DFT results

DFT-PBE gives ordered NaCl₀.₅Br₀.₅ (space group R-3m) a volume of 25.1 Å³/atom.
DFT-PBEsol gives Rh₃Pb₂S₂ (space group R-3m) ((0001)-plane biaxial strain: +1%) a volume of 18.8 Å³/atom.
PET-OMat-S (machine-learned potential) predicts that MgHgSeTe (space group Pmm2) has a volume of 32.1 Å³/atom.
SevenNet-l3i5 (machine-learned potential) predicts that TiTe₂ (space group Fd-3m) has a volume of 28.1 Å³/atom. In the lab, TiTe2 (P-3m1) shows a volume of 26.76 Å³/atom (diffraction).